1. B5PAs2Sb2 [Imm2]: r2SCAN minimum optical phonon frequency ω_min at the Γ point (imaginary modes negative) 100.8 cm^-1
2. WP2 [C2/m]: r2SCAN theoretical density 9.252 g/cm^3, average nearest-neighbor distance ⟨d_NN⟩ 2.384 Å, lattice parameter a 8.481 Å, unit-cell edge length b 3.192 Å, length of lattice vector c 7.472 Å, ∠(a, c) of the conventional cell 119.3 °; vs measured: density = 9.3 g/cm³ (α), a = 8.49, b = 3.162, c = 7.456 Å (alpha, monoclinic OsGe2-type, single crystal, single-crystal X-ray diffraction, on the paper's own axes)
3. MgRhZn [Pm]: PBEsol (remark: without LO-TO splitting) maximum zone-center phonon frequency (no LO-TO splitting) 321 cm^-1
4. ordered In0.5Ga0.5Se [P3m1], P = 0.5 GPa: rVV10 minimum optical phonon frequency ω_min at the Γ point (imaginary modes negative) 21.08 cm^-1
5. CsKGaInCl6 [R3]: r2SCAN minimum optical phonon frequency ω_min at the Γ point (imaginary modes negative) 40.15 cm^-1, average high-frequency dielectric constant 3.534, long-wavelength index of refraction (isotropic average) 1.880
6. TiSi2-type titanium digermanide, under uniaxial strain of -1.5% in the [001] direction: PBEsol+DMFT largest long-lived d-shell local moment in the paramagnetic state 0.080 μ_B, maximum instantaneous local moment of a d shell 1.636 μ_B, effective mass enhancement 1.111
7. Fe3PdC [Pm-3m]: r2SCAN enthalpy of formation 0.07 eV atom⁻¹
8. Mn2NiMoO6 [R3]: HSE06 (remark: doubtful) total magnetic moment per atom 0.80 μB/atom
9. FePt2Rh [I-4m2], P = 4 GPa: PBEsol D(E) averaged from about 0.2 eV below to about 0.2 eV above E_F 1.226 states/eV per atom, mean carrier speed at the Fermi energy 2.732 10⁵ m/s, DOS spin polarization near E_F 4.78 %, largest local spin magnetic moment μ_spin 3.004 μ_B
10. CoNi2Ag [R-3m]: r²SCAN-L total magnetic moment per atom 0.74 μB/atom
11. W2Al [I4/mmm], fixed V2Al cell: HSE06 D(E) averaged from about 0.2 eV below to about 0.2 eV above E_F 0.637 states/eV per atom, mean carrier speed at the Fermi energy 4.367 10⁵ m/s
12. La2W2O9 [P-1]: r2SCAN (remark: doubtful: it includes the strain energy of another functional's geometry) enthalpy of formation -3.05 eV atom⁻¹; vs measured: formation enthalpy = -3707 kJ/mol
13. Li2Ag2SeTe [P-6m2]: LDA (remark: doubtful: it relaxed to a cell whose proportions differ from the given one's by over 8%) enthalpy of formation -0.48 eV atom⁻¹
14. Li2Si [R-3m]: PBEsol (ρλ)_c 57.78 10⁻¹⁶ Ω m²
15. In2SnTeO8 [Cmmm], at 2 GPa: r2SCAN volume 12.2 Å^3/atom
16. BaSrPdAl [R3m]: r2SCAN enthalpy of formation -0.48 eV atom⁻¹
17. In2NBi [P4/nmm]: MACE-MPA-0 (machine-learned potential) minimum optical phonon frequency ω_min at the Γ point (imaginary modes negative) -36.88 cm^-1
18. W [Pm-3n]: HISS D(E) averaged from about 0.4 eV below to about 0.4 eV above E_F 0.237 states/eV per atom
19. CoNiF2Br2 [Pm]: BEEF-vdW volume 20.1 Å^3/atom
20. AgMnO2 [C2/m], +2% equibiaxial strain in (100): PBEsol (remark: not the ground state) volume 12.3 Å^3/atom
21. Rb2NaP [P63/mmc]: r2SCAN (remark: doubtful) directionally averaged hole effective mass (harmonic mean) 1.163 mₑ
22. MgY2Rh2 [Immm]: MACE-MPA-0 (machine-learned potential) (remark: without LO-TO splitting) maximum zone-center phonon frequency (no LO-TO splitting) 297 cm^-1
23. Zr2Cd3 [P4/nmm]: MACE-MPA-0 (machine-learned potential) Voigt–Reuss–Hill shear modulus 28.57 GPa, Young's modulus (Voigt–Reuss–Hill average) 74.91 GPa, C11 106.1 GPa, C12 41.58 GPa, C13 54.40 GPa, C33 82.45 GPa
24. SbAlO2S [P4mm]: BLYP directionally averaged hole effective mass (harmonic mean) 0.603 mₑ